Computed values

Ga2BiAs (I-42d) by r²SCAN+rVV10 => ΔEf -0.19 eV/atom
Ba2 In5 P5 (102) surface (Pnma) by r²SCAN+rVV10 => surface energy 0.68 J/m²
triclinic RhBi2 (100) surface by RPA, on RPBE's structures => OH adsorption energy E_ads calculated within the random-phase approximation (RPA) 0.92 eV
Ga4S3 (Pnnm) by r²SCAN+rVV10 => G 28 GPa, Young's modulus 67 GPa
Ag2 Ba1 Pb1 S3 (P21/c) by G₀W₀@r²SCAN (with r²SCAN's spin-orbit coupling added) => calculated lowest direct energy gap at the G0W0 level including spin–orbit interaction 2.44 eV, calculated energy difference between the lowest direct and fundamental quasiparticle gaps (G₀W₀ including spin–orbit coupling) 0.21 eV
Al1 Bi15 O24 (P1) by r²SCANh => average volume per atom 18.1 Å3/atom
RhSe2Cl7 (P21/c), (10-2) surface by r²SCAN+rVV10 (remark: perhaps lowered by a distortion) => surface energy 0.14 J/m²
C4 Ga1 Ti8 (I4/m) by r2SCAN => average volume per atom 13.3 Å3/atom
orthorhombic MgSiN2 (Pna21) by derived from HSE06, and from the study of self-trapping (r²SCAN+rVV10, with the carrier's self-interaction removed), with any spin-orbit correction => calculated separation of the self-trapped hole level from the CBM (any SOC correction included in the gap) 4.88 eV
PbCu7In8S16 (I-4) by r²SCANh => calculated energy gap 0.00 eV
Sc4ZrN5 (Immm) by LDA => average volume per atom 11.0 Å3/atom
In2 Sn1 Te1 (I-42d) by vdW-DF3-opt2 => mass per unit volume 5.36 g cm⁻³, signed distance to the hull of all other phases (positive above) 67 meV per atom, D(EF) 0.01 per eV per atom
Ca1 Li2 O2 (P-3m1) by r2SCAN => bulk modulus B0 99 GPa
wurtz-stannite Li2CdSiS4 by HSE06 => calculated min. direct gap 3.90 eV, calculated Eg (with SOC) 3.87 eV [measured: band gap 3.76 eV, band gap 3.76 eV (orthorhombic)]
Ir3 Mo1 (20-21) surface (P63/mmc) by r2SCAN => electron work function 5.17 eV
inverse trirutile Mn2TeO6 (P42/mnm) by HSE06 => calculated energy gap 2.29 eV